DFT results

rVV10 gives MgPdTe (F4̄3m, cubic) a ΔE_f of -0.61 eV atom⁻¹.
When AlMnNi2 (alloy, Pm-3m) is measured, the formation enthalpy is -128 kJ/mol (high-temperature direct reaction calorimetry). TM gives Heusler AlMnNi₂ a ΔE_f of -0.41 eV atom⁻¹.
optB86b-vdW predicts that Al5PN2Sb2 (Imm2) (remark: doubtful: it includes the strain energy of another functional's geometry) has a ΔE_f of -0.40 eV atom⁻¹.
PET-OMat-S+D3(BJ) (machine-learned potential) gives SbScSe₃ (P2₁/m, monoclinic) a ΔE_f of -0.98 eV atom⁻¹.
DFT-r2SCAN predicts that Ag₃CuLa₂ (Cm, monoclinic) has a ΔE_f of -0.26 eV atom⁻¹.
DFT-PBEsol predicts that TiNbGe4 (F222) has a ΔE_f of -0.48 eV atom⁻¹.
DFT (LDA) predicts that HfScZn₂ (Fm3̄m, cubic) has a ΔE_f of -0.29 eV atom⁻¹.
DFT-PBEsol predicts that BrCsF₂ (P6₃/mmc, hexagonal) has a ΔE_f of -1.85 eV atom⁻¹.
DFT-HSE06 predicts that Ga5PBi3Sb (Imm2) has a ΔE_f of -0.11 eV atom⁻¹.
PET-OMat-S (machine-learned potential) gives Cu₂Te₄VY (P2/m, monoclinic) a ΔE_f of -0.49 eV atom⁻¹.
DFT (LDA) predicts that Ti2VCN2 (Cm) (remark: doubtful: it includes the strain energy of another functional's geometry) has a ΔE_f of -1.21 eV atom⁻¹.
SevenNet-0 (machine-learned potential) predicts that YCd2AsO6 (R3) has a ΔE_f of -1.77 eV atom⁻¹.
DFT-HSE06 gives Ag₂CsI₃ (Immm, orthorhombic) a ΔE_f of -0.89 eV atom⁻¹.
DFT-r2SCAN predicts that LiTaNb2O8 (Cm) has a ΔE_f of -2.85 eV atom⁻¹.
DFT-HSE06 predicts that Ta2V2CN (Imm2) (remark: doubtful: it includes the strain energy of another functional's geometry) has a ΔE_f of -0.64 eV atom⁻¹.
optB88-vdW gives AgGa₂LaZn (I4̄m2, tetragonal) (remark: doubtful: it includes the strain energy of another functional's geometry) a ΔE_f of -0.48 eV atom⁻¹.